Computed values

Formula & Symmetry & Case & experimental value & Functional & Remark & Calculated lowest direct band-gap energy E_dir [eV] \\
\hline
AsLiSe2(110) slab & C2/m & 16.3 Å thick film & bulk AsLiSe2 (Cc): band gap 1.11 eV (powder) & HSE06+D3(BJ) & - & 0.472 \\
monoclinic hafnium oxide(010) slab & - & 10.4 Å thick film & bulk HfO2 (monoclinic, P21/c): smallest direct gap 5.61 eV (powder, 300 K, diffuse reflectance) & HSE06@PBE & - & 3.291 \\
MgZnSe2 & P63mc & (10-10) surface, 3.6 Å film & - & GLLB-SC & - & 4.365 \\
zinc-blende silicon carbide(110) slab & - & H-terminated 6.2 Å slab & bulk SiC (3C, F-43m): smallest direct gap 6.0 eV (298 K) & PBE0@PBE & - & 4.082 \\
NaAuSe & P63/mmc & (11-20) surface, 8.8 Å film & - & HSE06 & - & 3.104 \\
silicon-XII(10-10) slab & - & H-terminated 6.1 Å slab & bulk Si (Fd-3m): smallest direct gap 3.45 eV (low temperature) & PW91 & - & 1.563 \\
HfMoO5(100) slab & Pmn21 & 5.7 Å thick film & - & PBE0@PBE & - & 4.972 \\
ordered AlP0.5Sb0.5 & R3m & - & - & HSE06 & - & 1.119 \\
Ga2TeSe & R3m & - & GaTe0.5Se0.5 (alloy, monoclinic, C2/m): band gap 1.8 eV (nanostructure, photoluminescence) & HSE06@PBE & - & 0.712 \\
In3GaSe3S & Pm & - & - & PBE0@PBE & - & 1.805 \\
SSe5TiZr2 & Cm & atomically thin sheet, 1L & - & PBE+D3(BJ) & doubtful: the gap is so narrow that the bands may be crossed or inverted & 0.119 \\
indium phosphide(110) slab & - & 8.4 Å thick film & bulk InP (F-43m): band gap 1.34 eV (298 K) & HSE06@PBE & - & 1.825 \\